Q: What does GGA-PBE give for δ3-molybdenum mononitride ((0001)-plane biaxial strain: -2%)?
A: The unit cell dimension a is 5.638 Å, the length of lattice vector c is 5.730 Å, the mass per unit volume is 9.260 g cm⁻³, the mean nearest-neighbor separation is 2.139 Å, the minimum first-shell coordination distance d<sub>min</sub> of Mo is 2.122 Å and the maximum first-shell Mo–neighbour separation r<sub>max</sub> is 2.216 Å.
Measurements on unstrained MoN (hexagonal) find a density of 9.18 g/cm³ (theoretical density). Measurements on unstrained MoN (hexagonal, P63mc) find a = 5.725, c = 5.608 Å (superstructure cell with doubled axes).

Q: What does GGA-PBEsol give for TiZrHf<sub>2</sub>S<sub>8</sub> (Pmm2) (at a pressure of 4.5 GPa)?
A: The unit cell dimension a is 4.152 Å, the b-axis length is 8.684 Å, the length of lattice vector c is 6.148 Å, the mass per unit volume is 5.637 g cm⁻³ and the mean nearest-neighbor separation is 2.463 Å.

Q: What does GGA-PBEsol give for a two-dimensional structure of SnTaTe<sub>4</sub>?
A: The unit cell dimension a is 3.731 Å, the b-axis length is 7.300 Å, the mean nearest-neighbor separation is 2.802 Å, the out-of-plane distance between the outermost atoms is 3.475 Å, the minimum first-shell coordination distance d<sub>min</sub> of Sn is 2.961 Å and the maximum first-shell Sn–neighbour separation r<sub>max</sub> is 3.004 Å.

Task: estimate the GGA-PBEsol result for Mo<sub>3</sub>W<sub>2</sub>HfN<sub>6</sub> (P-3m1) (at a pressure of 4 GPa).
Answer: unit cell dimension a 2.848 Å, length of lattice vector c 17.11 Å, mass per unit volume 12.68 g cm⁻³, mean nearest-neighbor separation 2.163 Å, minimum first-shell coordination distance d<sub>min</sub> of Mo 2.150 Å and maximum first-shell Mo–neighbour separation r<sub>max</sub> 2.186 Å

Q: What does GGA-PBE give for RuTiO<sub>4</sub> (P2<sub>1</sub>/c)?
A: The unit cell dimension a is 4.901 Å, the b-axis length is 4.880 Å, the length of lattice vector c is 4.922 Å, the mass per unit volume is 6.009 g cm⁻³, the mean nearest-neighbor separation is 1.986 Å and the cell angle beta (conventional cell) is 91.26 degrees.

Q: What does r²SCAN give for sodium iodide (Fm-3m)?
A: The unit cell dimension a is 6.446 Å, the mass per unit volume is 3.717 g cm⁻³, the mean nearest-neighbor separation is 3.223 Å, the minimum first-shell coordination distance d<sub>min</sub> of Na is 3.223 Å and the maximum first-shell Na–neighbour separation r<sub>max</sub> is 3.223 Å.
Experiment gives NaI (Fm-3m) a = 6.473 Å (rocksalt, 298 K) and a density of 3.7 g/cm³ (Tl-activated, about 0.1 mol%).

Task: estimate the GGA-PBEsol result for Ta3VO10 (Pm) (+1.5% biaxial strain in the (100) plane).
Answer: unit cell dimension a 3.856 Å, b-axis length 3.840 Å, length of lattice vector c 12.88 Å, mass per unit volume 6.563 g cm⁻³, mean nearest-neighbor separation 1.870 Å and maximum first-shell Ta–neighbour separation r<sub>max</sub> 2.293 Å

Task: estimate the GGA-PBE result for Ga4AsSb3 (Amm2).
Answer: unit cell dimension a 4.318 Å, b-axis length 8.636 Å, length of lattice vector c 12.19 Å, mass per unit volume 5.253 g cm⁻³, mean nearest-neighbor separation 2.596 Å and minimum first-shell coordination distance d<sub>min</sub> of As 2.538 Å

Task: estimate the r²SCAN result for a two-dimensional structure of cadmium diiodide.
Answer: unit cell dimension a 4.287 Å, mean nearest-neighbor separation 3.013 Å, out-of-plane distance between the outermost atoms 3.438 Å, minimum first-shell coordination distance d<sub>min</sub> of I 3.013 Å and maximum first-shell I–neighbour separation r<sub>max</sub> 3.013 Å

Q: What does GGA-PBE give for rock-salt lanthanum monosulphide (Fm-3m)?
A: The unit cell dimension a is 5.878 Å, the mass per unit volume is 5.591 g cm⁻³ and the mean nearest-neighbor separation is 2.939 Å.
When it is measured, a = 5.84 Å (rock-salt) and the density is 5.75 g/cm³ (293 K).

Q: What does r2SCAN+D3(BJ) give for Mo<sub>2</sub>W<sub>2</sub>S<sub>5</sub>Se<sub>3</sub> (P3m1)?
A: The unit cell dimension a is 3.215 Å, the length of lattice vector c is 25.27 Å, the mass per unit volume is 7.022 g cm⁻³, the mean nearest-neighbor separation is 2.435 Å, the minimum first-shell coordination distance d<sub>min</sub> of S is 2.403 Å and the maximum first-shell S–neighbour separation r<sub>max</sub> is 2.415 Å.

Task: estimate the DFT-LDA result for yttrium orthoniobate (P-4m2) (at a pressure of 3 GPa).
Answer: unit cell dimension a 3.501 Å, length of lattice vector c 5.237 Å, mass per unit volume 6.358 g cm⁻³, maximum first-shell O–neighbour separation r<sub>max</sub> 2.515 Å and ΔV/V<sub>0</sub> -1.472 %
In the lab, YNbO4 (C2/c) at ambient pressure shows a density of 5.52 g/cm³.

Task: estimate the GGA-PBEsol result for BAlNP (R3m).
Answer: unit cell dimension a 3.159 Å, length of lattice vector c 15.89 Å, mass per unit volume 3.003 g cm⁻³, mean nearest-neighbor separation 1.766 Å, minimum first-shell coordination distance d<sub>min</sub> of N 1.590 Å and maximum first-shell N–neighbour separation r<sub>max</sub> 1.590 Å

Task: estimate the GGA-PBEsol result for Ag<sub>2</sub>Mg<sub>3</sub>Li<sub>3</sub> (Amm2) ((001)-plane biaxial strain: +1%).
Answer: unit cell dimension a 4.859 Å, b-axis length 5.948 Å, length of lattice vector c 10.10 Å, mass per unit volume 3.522 g cm⁻³, mean nearest-neighbor separation 2.853 Å and minimum first-shell coordination distance d<sub>min</sub> of Mg 2.809 Å

Q: What does GGA-PBE give for AlGa<sub>3</sub>O<sub>6</sub> (R3) ((0001)-plane biaxial strain: -3%)?
A: The unit cell dimension a is 4.851 Å, the length of lattice vector c is 13.78 Å, the mass per unit volume is 5.892 g cm⁻³, the mean nearest-neighbor separation is 1.896 Å, the minimum first-shell coordination distance d<sub>min</sub> of Ga is 1.915 Å and the maximum first-shell Ga–neighbour separation r<sub>max</sub> is 2.102 Å.

Q: What does GGA-PBEsol give for NiPt<sub>2</sub>Co<sub>6</sub>Fe<sub>5</sub> (P4mm) (+3% [110] uniaxial strain)?
A: The unit cell dimension a is 2.853 Å, the length of lattice vector c is 19.99 Å, the mass per unit volume is 11.04 g cm⁻³, the mean nearest-neighbor separation is 2.410 Å, the minimum first-shell coordination distance d<sub>min</sub> of Co is 2.361 Å and the maximum first-shell Co–neighbour separation r<sub>max</sub> is 2.853 Å.

Q: What does r²SCAN give for NbMo<sub>2</sub>N<sub>3</sub> (P-6)?
A: The unit cell dimension a is 5.146 Å, the length of lattice vector c is 2.891 Å, the mass per unit volume is 8.188 g cm⁻³, the mean nearest-neighbor separation is 2.036 Å, the minimum first-shell coordination distance d<sub>min</sub> of N is 1.976 Å and the maximum first-shell N–neighbour separation r<sub>max</sub> is 2.162 Å.

Q: What does GGA-PBEsol give for Al<sub>2</sub>GaScN<sub>4</sub> (P-42m) (at a pressure of 10 GPa)?
A: The unit cell dimension a is 4.433 Å, the length of lattice vector c is 4.494 Å, the mass per unit volume is 4.224 g cm⁻³, the mean nearest-neighbor separation is 1.905 Å, the minimum first-shell coordination distance d<sub>min</sub> of N is 1.880 Å and the maximum first-shell N–neighbour separation r<sub>max</sub> is 2.021 Å.

Task: estimate the rev-vdW-DF2 result for Ge<sub>2</sub>SSe (Pmc2<sub>1</sub>) ((001)-plane biaxial strain: +3%).
Answer: unit cell dimension a 3.900 Å, b-axis length 4.482 Å, length of lattice vector c 10.62 Å, mass per unit volume 4.583 g cm⁻³, mean nearest-neighbor separation 2.497 Å and minimum first-shell coordination distance d<sub>min</sub> of S 2.428 Å

Task: estimate the r²SCAN result for PtIrGe<sub>2</sub> (Pmn2<sub>1</sub>) ((001)-plane biaxial strain: -0.8%).
Answer: unit cell dimension a 3.652 Å, b-axis length 5.507 Å, length of lattice vector c 6.287 Å, mass per unit volume 13.99 g cm⁻³, mean nearest-neighbor separation 2.469 Å and minimum first-shell coordination distance d<sub>min</sub> of Ir 2.483 Å

Task: estimate the rev-vdW-DF2 result for AlAuTeSe (P4/nmm) ((001)-plane biaxial strain: -1.5%).
Answer: unit cell dimension a 3.767 Å, length of lattice vector c 13.08 Å, mass per unit volume 7.704 g cm⁻³, mean nearest-neighbor separation 2.613 Å, minimum first-shell coordination distance d<sub>min</sub> of Au 2.664 Å and maximum first-shell Au–neighbour separation r<sub>max</sub> 2.664 Å

Task: estimate the GGA-PBEsol result for antiperovskite AuCa<sub>3</sub>N.
Answer: unit cell dimension a 4.771 Å, mass per unit volume 5.063 g cm⁻³ and mean nearest-neighbor separation 2.583 Å
Experiment gives AuCa3N (Pm-3m) a = 4.822 Å (diffraction).

Task: estimate the GGA-PBEsol result for Bi<sub>2</sub>Mg<sub>2</sub>Eu (P-3m1) ((0001)-plane biaxial strain: +0.8%).
Answer: unit cell dimension a 4.804 Å, length of lattice vector c 7.598 Å, mass per unit volume 6.764 g cm⁻³, mean nearest-neighbor separation 3.012 Å, minimum first-shell coordination distance d<sub>min</sub> of Bi 2.934 Å and maximum first-shell Bi–neighbour separation r<sub>max</sub> 3.327 Å
In the lab, unstrained Bi2Mg2Eu (P-3m1) shows a = 4.77, c = 7.846 Å (single crystal, single-crystal X-ray diffraction at 200 K).

Task: estimate the PBE+D3(BJ) result for Nb<sub>2</sub>Sn<sub>2</sub>PtS<sub>10</sub> (Cm).
Answer: unit cell dimension a 22.25 Å, b-axis length 3.548 Å, length of lattice vector c 8.464 Å, mass per unit volume 4.952 g cm⁻³, mean nearest-neighbor separation 2.427 Å and cell angle beta (conventional cell) 109.5 degrees